DFT results

compound & symmetry & system & theory & computed band gap [eV] & expt. \\
\hline
CdSe & - & (110) film, about 13 Å thick & MS2 & 1.39 & - \\
ScPO4 & I-4 & (100) surface, 8.6 Å film & GGA-PBE & 2.59 & bulk ScPO4 (I41/amd): band gap = 7.2 eV \\
chalcopyrite copper aluminum disulfide(110) surface & - & 7.5 Å film & GGA-PBEsol & 1.77 & bulk CuAlS2 (chalcopyrite, I-42d): band gap = 3.49 eV \\
BaSrTi2O6 & P4mm & - & B3LYP & 3.59 & Ba0.5Sr0.5TiO3 (alloy, Pm-3m): optical gap = 3.2 eV (film, spin-coated at 8000 rpm on Si(100), annealed 850 C, reflectance Tauc plot) \\
hexagonal CaCdAsBr(11$\bar{2}$0) surface & #187 & 7.2 Å film & HSE & 2.45 & - \\
tetragonal KLaTi$_{2}$O$_{6}$(100) surface & #121 & 5.5 Å film & GGA-PBE & 3.03 & - \\
B33 HfNi(001) surface & #63 & 10.0 Å film & GGA-PBEsol & 0.00 & - \\
hexagonal diamond silicon & - & - & GLLB-SC & 0.85 & band gap = 1.2 eV (4-layer polytype, optical transmission) \\
Na4GeO3 & Cc & - & PBE0@PBE & 3.51 & - \\
trigonal rubidium iron molybdate (RbFeMo$_{2}$O$_{8}$) & #164 & (10$\bar{1}$0) slab, 14.6 Å film & PBEsol+U & 1.04 & - \\
tetragonal VTiTaC$_{3}$(110) surface & #107 & 8.6 Å film & GGA-PBEsol & 0.00 & - \\
trigonal AlIn$_{2}$Ga$_{9}$Se$_{3}$S$_{9}$ & #157 & - & DFT-LDA & 0.99 & - \\
tetragonal RhNiAl$_{2}$(110) surface & #123 & 8.3 Å film & optB88-vdW & 0.00 & - \\
SrFCl & P63/mmc & (11-20) surface, 4.1 Å film & HSE06@PBE & 7.20 & - \\
B1 rubidium chloride & - & - & r²SCAN & 5.55 & band gap = 8.2 eV (rocksalt, 80 K, direct, Γ15(3/2)-Γ1 interband threshold, optical absorption) \\
monoclinic Bi$_{4}$TeS$_{3}$Se$_{2}$ & #10 & - & optB88-vdW & 0.47 & - \\
gamma-tellurium dioxide(010) surface & - & 5.1 Å film & GGA-PBE & 3.06 & TeO2 (P41212): optical gap = 3.69 eV (from a Tauc plot for an indirect gap, at room temperature, by diffuse reflectance, on a powder) \\
Ga5P4As & Cm & (010) surface, 5.8 Å film & GGA-PBEsol & 0.26 & bulk Ga5P4As (alloy, F-43m): band gap = 2.2 eV (300 K) \\
monoclinic HfSSe & #11 & freestanding sheet, 2 layers & HSE06@PBE & 1.62 & - \\
TiGaSb & Fdd2 & (100) surface, 6.6 Å film & GGA-PBE & 0.00 & - \\
orthorhombic Li$_{4}$C$_{2}$P$_{3}$N & #38 & - & GGA-PBEsol & 0.49 & - \\
Ge$_{2}$SSb$_{4}$SeTe$_{6}$ & - & two-dimensional crystal & DFT-LDA & 0.26 & - \\
MgCd3O4 & Pm-3m & - & PBE+D4 & 0.00 & - \\
orthorhombic TiGeSi(010) surface & #43 & 10.7 Å film & GGA-PBEsol & 0.00 & - \\